Formula, Symmetry, Theory, Remark, Atomic volume [Å³ per atom], measured
w-InN, -, GGA-PBEsol, -, 15, volume = 15.39 Å³/atom (diffraction)
Ga3AlCd2Se8, "C2, #5", GGA-PBEsol, -, 25, -
GaBi2AlO6, R3, GGA-PBE, -, 12, -
Si7C, "P-43m, #215", MACE-MPA-0 (machine-learned potential), -, 17, -
MoTiNa2O6, "R3, #146", GGA-PBEsol, -, 11, -
Be5ZnO6, Cm, optB88-vdW, doubtful: the cell isn't fully relaxed, 8, -
GaCuAsCl, "Cc, #9", GGA-PBE, -, 24, -
In2Ga2AsSc3N8, "Pm, #6", SevenNet-l3i5 (machine-learned potential), doubtful: it relaxed to a cell whose proportions differ from the given one's by over 8%, 14, -
SnCoO3, "R-3, #148", SevenNet-0 (machine-learned potential), -, 12, -
ThOSe, "P4/nmm, #129", SevenNet-l3i5 (machine-learned potential), -, 19, volume = 19.10 Å³/atom (diffraction)
Cu3BrI2, "Imm2, #44", GGA-PBE, -, 27, -
CrSnO4, Cmmm, GGA-PBEsol, -, 11, -